Computed values

Within r²SCAN+rVV10, CaEuH2Se [P3m1] is found to have a maximum magnetic moment on an individual atom of 6.59 Bohr magnetons, a J_s of 0.85 T, a spin polarization ratio at the Fermi energy (absolute value) of 99 % and an energetic preference for ferromagnetism over the lowest-lying alternative ordering of 7 meV per magnetic atom.
ScTcSn4 [I4/mcm] was studied in r2SCAN, where its mass per unit volume equals 7.70 g cm⁻³, its decomposition energy (negative if stable) equals -62 meV per atom, its cohesive energy of the solid equals 4.19 eV/atom and its DOS(E_F) equals 0.18 per eV per atom.
Within an optimally tuned hybrid (PBE-based), Ga2AsP [P3m1] is found to have a tuned short-range Fock exchange fraction α of 26.6 % and a Wannier spread Ω of the orbital used for tuning of 3.30 Å².
magnesium hafnate [R-3] was studied in r2SCAN, where its computed smallest direct gap equals 5.64 eV.
vanadium dioxyfluoride [P21/c] was studied in r²SCAN+rVV10, where its net magnetization equals 0.0 μB/atom.
CsNa2Zn3As3 [P63/mcm] was studied in HSE06, where its computed smallest direct gap equals 0.94 eV.
Within r²SCAN+D4, TaTeSe [P-3m1] is found to have a mass per unit volume of 8.42 g cm⁻³, a decomposition energy (negative if stable) of 25 meV per atom and a DOS(E_F) of 0.35 per eV per atom.
Within r2SCAN, SrTiGeO5 [C2/c] is found to have a highest Γ-point phonon frequency without LO–TO splitting of 867 cm^-1.
Ag3AsO4 [P-43n] was studied in r2SCAN, where its atomic volume equals 14 A^3/atom. Experimentally, Ag3AsO4 (P-43n) has a volume of 14.31 Å³/atom (diffraction).
RhSeI [P3m1] was studied in HSE06, where its computed band gap equals 0.4 eV.
Within a learned potential, which relaxed it where DFT didn't, Zr3SO9 [R-3] is found to have an equilibrium volume predicted by a machine-learned interatomic potential of 13.60 A^3/atom, a MLIP formation energy of the MLIP-relaxed structure of -2.996 eV/atom and a ML-predicted energy above hull at the ML-relaxed geometry of 108 meV per atom.
Within optB86b-vdW, HBrO [Pnma] is found to have a net magnetization of 0.0 μB/atom.